DFT results

Compound	Space group	Method	B0 [GPa]	expt.
CSi₂	P3̄m1	PET-MAD-S 1.6 (machine-learned potential)	133	-
KLaZrO₄	P4/nmm	GGA-PBEsol	91	-
B1 magnesium selenide	-	GGA-PBE	61	bulk modulus = 62.8 GPa (powder, energy-dispersive X-ray diffraction under pressure)
HfZrTi₃N₅	Imm2	PET-OMat-S (machine-learned potential)	254	-